Calculated properties

ordered InP0.25As0.5Sb0.25 (space group I-42m, No. 121) by GFN1-xTB (tight binding) (remark: without LO-TO splitting) => ω_max(Γ) 329 cm-1
PbZn3SSe2Te (space group Pm, No. 6) by PET-OMAD-S (machine-learned potential) (remark: without LO-TO splitting) => ω_max(Γ) 314 cm-1
In3PAs2 (space group Pmm2), +2% biaxial strain in the (001) plane, other dimensions held by DFT-PBEsol (remark: without LO-TO splitting) => ω_max(Γ) 298 cm-1
VPrO2S (space group P4/mmm, No. 123) by PET-OMat-S (machine-learned potential) (remark: without LO-TO splitting) => ω_max(Γ) 491 cm-1
zincblende Si0.5Ge0.5, +2.4% (110) biaxial strain, out-of-plane dimension fixed by DFT (LDA) (remark: without LO-TO splitting) => ω_max(Γ) 402 cm-1 [measured: Si0.5Ge0.5 (diamond-type random alloy, Fd-3m): highest zone-centre phonon = 490 cm⁻¹ (film, 300 K, Raman scattering)]
D022 tantalum trialuminide (space group I4/mmm, No. 139), +2% axial strain in the [001] direction by EAM (force field) (remark: without LO-TO splitting) => ω_max(Γ) 283 cm-1
CdPbSeTe (space group R3m, No. 160) by DFT (r2SCAN) (remark: without LO-TO splitting) => ω_max(Γ) 133 cm-1
TaFeLaCsO6 (space group F-43m, No. 216) by PET-OMat-S (machine-learned potential) (remark: without LO-TO splitting) => ω_max(Γ) 765 cm-1
Y6ScGaN8 (space group C2/m) by PET-OMAD-S (machine-learned potential) (remark: without LO-TO splitting) => ω_max(Γ) 588 cm-1
ordered Hf0.25Zr0.5Ti0.25O2 (space group C222, No. 21), -1.6% axial strain in the [001] direction by DFT (r2SCAN) (remark: without LO-TO splitting) => ω_max(Γ) 826 cm-1
AlB2P2Sb (space group P3m1, No. 156) by MACE-MPA-0 (machine-learned potential) (remark: without LO-TO splitting) => ω_max(Γ) 529 cm-1
CuAlTe2 (copper aluminum telluride) (space group P3m1, No. 156), -3% (0001) biaxial strain, out-of-plane dimension fixed by DFT-PBEsol (remark: without LO-TO splitting) => ω_max(Γ) 369 cm-1
CsCl-type AuLi (space group Pm-3m) by PET-OMat-S (machine-learned potential) (remark: without LO-TO splitting) => ω_max(Γ) 321 cm-1
TiNiCuLi (space group P4mm) by MACE-MPA-0 (machine-learned potential) (remark: doubtful: it relaxed to a cell whose proportions differ from the given one's by over 8%; without LO-TO splitting) => ω_max(Γ) 352 cm-1
tetragonal perovskite BTO, +1% equibiaxial strain in (110) by DFT-PBE (remark: without LO-TO splitting) => ω_max(Γ) 587 cm-1 [measured: unstrained BaTiO3 (P4mm): highest zone-centre phonon = 519 cm⁻¹ (polycrystal, Raman)]
AlTaO4 (space group Cmmm), +1% biaxial strain in the (100) plane by DFT-PBE (remark: without LO-TO splitting) => ω_max(Γ) 811 cm-1
AlB2-type magnesium diboride (space group P6/mmm, No. 191) by DFT (r2SCAN) (remark: without LO-TO splitting) => ω_max(Γ) 710 cm-1
L12 lanthanum tristannide (space group Pm-3m, No. 221) by DFT (r2SCAN) (remark: without LO-TO splitting) => ω_max(Γ) 141 cm-1
rock-salt ZrN (space group Fm-3m), -0.75% biaxial strain in the (001) plane by DFT-PBE (remark: without LO-TO splitting) => ω_max(Γ) 497 cm-1
BaGa2O4 (barium gallate) (space group Cc, No. 9) by MACE-MPA-0 (machine-learned potential) (remark: without LO-TO splitting) => ω_max(Γ) 740 cm-1
MoP (molybdenum phosphide) (space group P-6m2, No. 187), -1.2% equibiaxial strain in (0001) by DFT-PBEsol (remark: without LO-TO splitting) => ω_max(Γ) 422 cm-1 [measured: unstrained MoP (P-6m2): highest zone-centre phonon = 409 cm⁻¹ (single crystal, Raman at room temperature)]
CuPt-ordered InP0.5As0.5 (space group R3m, No. 160), -2% equibiaxial strain in (0001) by GFN1-xTB (tight binding) (remark: without LO-TO splitting) => ω_max(Γ) 342 cm-1
NbTe2 (niobium ditelluride), 2D sheet by DFT (LDA) (remark: without LO-TO splitting) => ω_max(Γ) 278 cm-1
SrGaSn (space group P63/mmc) by vdW-DF-C09 (remark: without LO-TO splitting) => ω_max(Γ) 197 cm-1